## beta-BeO, [100] axis strained uniaxially by +3%
GGA-PBEsol results
remark: without LO-TO splitting
maximum zone-center phonon frequency (no LO-TO splitting): 962 cm⁻¹
experiment: unstrained BeO (bromellite, P63mc): highest zone-centre phonon 1097 cm⁻¹ (Raman)

## InScS2 (space group R3m)
PET-OMat-S (machine-learned potential) results
remark: without LO-TO splitting
maximum zone-center phonon frequency (no LO-TO splitting): 304 cm⁻¹

## AlCuNiNb (space group P63mc)
PET-OMat-S (machine-learned potential) results
remark: without LO-TO splitting
maximum zone-center phonon frequency (no LO-TO splitting): 352 cm⁻¹

## Al4Ir5Nb (space group P4/mmm)
GGA-PBEsol results
remark: without LO-TO splitting
maximum zone-center phonon frequency (no LO-TO splitting): 447 cm⁻¹

## Cs2Li4PSb (space group Pmm2)
GGA-PBEsol results
remark: without LO-TO splitting
maximum zone-center phonon frequency (no LO-TO splitting): 452 cm⁻¹

## Pb2Sb2O7 (space group C2/m)
r2SCAN meta-GGA results
remark: without LO-TO splitting
maximum zone-center phonon frequency (no LO-TO splitting): 803 cm⁻¹

## NiB4 (space group R-3m), biaxially strained by -1% in the (0001) plane
GGA-PBEsol results
remark: without LO-TO splitting
maximum zone-center phonon frequency (no LO-TO splitting): 959 cm⁻¹

## RuVMoC (space group P-3m1)
MACE-MPA-0 (machine-learned potential) results
remark: without LO-TO splitting
maximum zone-center phonon frequency (no LO-TO splitting): 479 cm⁻¹

## BiMg2Li3O6 (space group C2/m)
GGA-PBEsol results
remark: without LO-TO splitting
maximum zone-center phonon frequency (no LO-TO splitting): 567 cm⁻¹

## Mg4Zn2S4TeSe (space group Cm), +3% shear strain between [001] and [010]
PET-OMat-S (machine-learned potential) results
remark: without LO-TO splitting
maximum zone-center phonon frequency (no LO-TO splitting): 339 cm⁻¹

## LuCsSe2 (space group P63/mmc)
r2SCAN meta-GGA results
remark: without LO-TO splitting
maximum zone-center phonon frequency (no LO-TO splitting): 196 cm⁻¹

## 6H-SiC (space group P63mc), (11-20) plane strained biaxially by +3%, remaining dimensions unchanged
r2SCAN meta-GGA results
remark: without LO-TO splitting
maximum zone-center phonon frequency (no LO-TO splitting): 885 cm⁻¹
experiment: unstrained SiC (3-layer polytype, F-43m): highest zone-centre phonon 795 cm⁻¹ (Raman)

## GaCr3 (space group Fm-3m)
HSE12 results
remark: without LO-TO splitting
maximum zone-center phonon frequency (no LO-TO splitting): 229 cm⁻¹

## Pb2Hg3Te5 (space group I-4m2), on the lattice of Cd2Hg3Te5
GGA-PBEsol results
remark: without LO-TO splitting
maximum zone-center phonon frequency (no LO-TO splitting): 167 cm⁻¹

## PbSn3Rh2 (space group Fmm2)
PET-OMat-S (machine-learned potential) results
remark: without LO-TO splitting
maximum zone-center phonon frequency (no LO-TO splitting): 206 cm⁻¹

## Bi2FeBa3O9 (space group P-3m1)
PET-OMat-S (machine-learned potential) results
remark: without LO-TO splitting
maximum zone-center phonon frequency (no LO-TO splitting): 605 cm⁻¹

## Ga2ZnAg2 (space group P-3m1)
HSE06 hybrid DFT results
remark: without LO-TO splitting
maximum zone-center phonon frequency (no LO-TO splitting): 208 cm⁻¹

## Cu4YLi (space group F-43m)
DFT-LDA results
remark: without LO-TO splitting
maximum zone-center phonon frequency (no LO-TO splitting): 357 cm⁻¹

## In4Cu2Ni (space group R-3m), biaxially strained by +3% in the (0001) plane
PET-MAD-S 1.6 (machine-learned potential) results
remark: without LO-TO splitting
maximum zone-center phonon frequency (no LO-TO splitting): 243 cm⁻¹

## Ag2In (space group Cmcm), +1.5% biaxial strain in the (001) plane
HSE06 hybrid DFT results
remark: without LO-TO splitting
maximum zone-center phonon frequency (no LO-TO splitting): 154 cm⁻¹

## TiSe2 (space group Pbcn), biaxially strained by -0.8% in the (001) plane
GGA-PBEsol results
remark: without LO-TO splitting
maximum zone-center phonon frequency (no LO-TO splitting): 324 cm⁻¹

## AuSbO4 (space group I-4)
GGA-PBEsol results
remark: without LO-TO splitting
maximum zone-center phonon frequency (no LO-TO splitting): 715 cm⁻¹

## RhLiNa2H6 (space group P-3m1), biaxially strained by -1.6% in the (0001) plane
r2SCAN meta-GGA results
remark: without LO-TO splitting
maximum zone-center phonon frequency (no LO-TO splitting): 1926 cm⁻¹

## CaAsO2Cl (space group P21/m)
r2SCAN meta-GGA results
remark: without LO-TO splitting
maximum zone-center phonon frequency (no LO-TO splitting): 717 cm⁻¹

## TaMo2SiC4 (space group P3m1)
HSE06 hybrid DFT results
remark: without LO-TO splitting
maximum zone-center phonon frequency (no LO-TO splitting): 752 cm⁻¹

## ordered TlGaS1.5Te0.5 (space group P3m1)
rVV10 results
remark: without LO-TO splitting
maximum zone-center phonon frequency (no LO-TO splitting): 249 cm⁻¹

## RhLaSi (space group P4/nmm)
GGA-PBEsol results
remark: without LO-TO splitting
maximum zone-center phonon frequency (no LO-TO splitting): 331 cm⁻¹

## CdSe (space group Fm-3m), 0.5 GPa
GGA-PBEsol results
remark: without LO-TO splitting
maximum zone-center phonon frequency (no LO-TO splitting): 103 cm⁻¹
experiment: CdSe (P63mc) at ambient pressure: zone-centre TO phonon 20.6 meV (300 K)

## AuRb3Cl2 (space group I4/mmm)
GGA-PBEsol results
remark: without LO-TO splitting
maximum zone-center phonon frequency (no LO-TO splitting): 124 cm⁻¹

## NbKS2 (space group P-6m2)
MACE-MPA-0+D3(BJ) (machine-learned potential) results
remark: without LO-TO splitting
maximum zone-center phonon frequency (no LO-TO splitting): 400 cm⁻¹

## Bi2Cd2Sr (space group P-3m1)
BEEF-vdW results
remark: without LO-TO splitting
maximum zone-center phonon frequency (no LO-TO splitting): 109 cm⁻¹

## Al2O3 (space group Pnma)
r2SCAN meta-GGA results
remark: without LO-TO splitting
maximum zone-center phonon frequency (no LO-TO splitting): 952 cm⁻¹
experiment: Al2O3 (corundum, R-3c): highest zone-centre phonon 751 cm⁻¹ (ceramic, Raman backscattering)